ZrPbO<sub>4</sub> [I4<sub>1</sub>/a, no. 88] / PET-OMat-S (machine-learned potential) (remark: without LO-TO splitting) / highest zone-center phonon 620 cm-1
Ta<sub>8</sub>CoSi<sub>3</sub> [P422, no. 89] / DFT (r2SCAN) (remark: without LO-TO splitting) / highest zone-center phonon 440 cm-1
HgZn<sub>2</sub>S<sub>3</sub> [P6<sub>3</sub>mc, no. 186] / DFT (r2SCAN) (remark: without LO-TO splitting) / highest zone-center phonon 339 cm-1
CdZnHg<sub>2</sub>STe<sub>3</sub> [Amm2, no. 38], under biaxial strain of -0.8% in the (001) plane / DFT (r2SCAN) (remark: without LO-TO splitting) / highest zone-center phonon 231 cm-1
MgLaZn<sub>2</sub>Ga [I-4m2, no. 119] / PET-OMat-S (machine-learned potential) (remark: without LO-TO splitting) / highest zone-center phonon 241 cm-1
ScPdNi<sub>4</sub> [F-43m, no. 216], uniaxially strained by -3% along [110] / SevenNet-0 (machine-learned potential) (remark: without LO-TO splitting) / highest zone-center phonon 343 cm-1
Ga<sub>3</sub>Al<sub>2</sub>N<sub>3</sub>P<sub>2</sub> [R3m, no. 160], using the Ga<sub>3</sub>Al<sub>2</sub>N<sub>3</sub>As<sub>2</sub> cell parameters / DFT (r2SCAN) (remark: without LO-TO splitting) / highest zone-center phonon 684 cm-1
GaAl<sub>4</sub>AsSb<sub>4</sub> [R3m, no. 160], ε<sub>biax</sub> = +3% in the (0001) plane, all other strains zero / DFT (PBEsol) (remark: without LO-TO splitting) / highest zone-center phonon 334 cm-1
AsNO [P32] / DFT (PBEsol) (remark: without LO-TO splitting) / highest zone-center phonon 968 cm-1
CsHBrI [Pm] / DFT (r2SCAN) (remark: without LO-TO splitting) / highest zone-center phonon 1064 cm-1
Li<sub>2</sub>TlSbO<sub>4</sub> [I-42m, no. 121] / r2SCAN+D4 (remark: without LO-TO splitting) / highest zone-center phonon 706 cm-1
Zn2GaAl [C2/m], at 8 GPa / DFT (PBEsol) (remark: without LO-TO splitting) / highest zone-center phonon 303 cm-1
CaPbHf<sub>2</sub>O<sub>6</sub> [Imm2, no. 44] / DFT (PBEsol) (remark: without LO-TO splitting) / highest zone-center phonon 789 cm-1
MgZn<sub>4</sub>S<sub>3</sub>Se<sub>2</sub> [R3m, no. 160], uniaxially strained by +1.2% along [1-100] / DFT (r2SCAN) (remark: without LO-TO splitting) / highest zone-center phonon 383 cm-1
Mg<sub>2</sub>Si [Fm-3m, no. 225], uniaxially strained by -3.6% along [001] / DFT (r2SCAN) (remark: without LO-TO splitting) / highest zone-center phonon 301 cm-1 [experiment: unstrained Mg2Si (Fm-3m): highest zone-centre phonon 266.9 cm⁻¹ (300 K, infrared-active TO mode)]
Ag<sub>2</sub>HgBr<sub>2</sub>I<sub>2</sub> [P1, no. 1], under biaxial strain of +1.5% in the (010) plane / DFT (r2SCAN) (remark: without LO-TO splitting) / highest zone-center phonon 142 cm-1